First-principles data

- In2Si2S3O3 [P1, no. 1], uniaxial [001] strain of +1%: TPSS calculated direct band gap 2.046 eV
- ordered Zn0.75Cd0.25As2 [P-3m1, no. 164]: DFT (r2SCAN) atomic volume 19.7 A^3/atom
- ScAsO4 [I41/a]: mBJ calculated direct band gap 5.246 eV
- Ba2AuN [R-3m]: SCAN calculated electronic band gap 0.83 eV
- Rb2CsIrO6 [Fm-3m]: hybrid DFT (HSE06) energy at which optical absorption first reaches 10 per micrometre 2.409 eV, 589 nm reflectivity 24.13 %, real refractive index (589 nm) 2.929, imaginary refractive index (589 nm) 0.068, real refractive index (193 nm) 1.729, imaginary refractive index (193 nm) 0.001
- CsCuSe [Cmcm, no. 63], uniaxial [100] strain of -2.4%: hybrid DFT (HSE06) calculated electronic band gap 2.78 eV
- Ag2Ga2S3Se [R3m, no. 160]: rVV10 average DOS within approximately ±0.2 eV of the Fermi level 0.431 states/eV per atom
- Mn4Pd3Pt [P4/mmm, no. 123]: DFT-PBEsol (remark: not the ground state) enthalpy of formation -0.11 eV atom⁻¹
- ScPdSi [P63/mmc, no. 194]: PET-MAD-S 1.6 (machine-learned potential) stiffness matrix element C44 63.54 GPa, isotropic Poisson ratio (VRH) 0.270, longitudinal acoustic velocity (polycrystalline average) 5.880 km/s, shear sound speed (polycrystalline) 3.303 km/s, Debye temperature ΘD from the average sound velocity 429.9 K; vs experiment: ScPdSi (orthorhombic TiNiSi type, Pnma): Debye temperature 354 K (calorimetric, heat capacity)
- Nb3Ge [Pm-3m]: vdW-DF-C09 average DOS within approximately ±0.2 eV of the Fermi level 1.053 states/eV per atom, Fermi velocity averaged over the Fermi surface 3.556 10⁵ m/s
- double perovskite LiLa2NbO6, (001) in-plane biaxial strain of +0.5%: DFT (r2SCAN) atomic volume 13.0 A^3/atom
- ordered In0.75Al0.25Sb [Pmm2, no. 25]: hybrid DFT (HSE06) calculated electronic band gap 0.70 eV
- Cd5SSe3Te [R3m], +2.4% uniaxial strain along [11-20], other dimensions held: PBE0+SOC calculated electronic band gap 1.11 eV
- ScCuS2 [P-421m, no. 113]: DFT (r2SCAN) (remark: without LO-TO splitting) highest optical phonon frequency at Γ 367 cm-1
- MgRhZn [Amm2, no. 38], +3% biaxial (100) strain at constant perpendicular cell length: DFT (r2SCAN) average DOS within approximately ±0.2 eV of the Fermi level 0.253 states/eV per atom, elastic strain energy 21.68 meV/atom, mean in-plane stress σ∥ (positive = tensile) 7.320 GPa
- BaIr2Cu [R3m, no. 160]: r2SCAN+rVV10 enthalpy of formation -0.15 eV atom⁻¹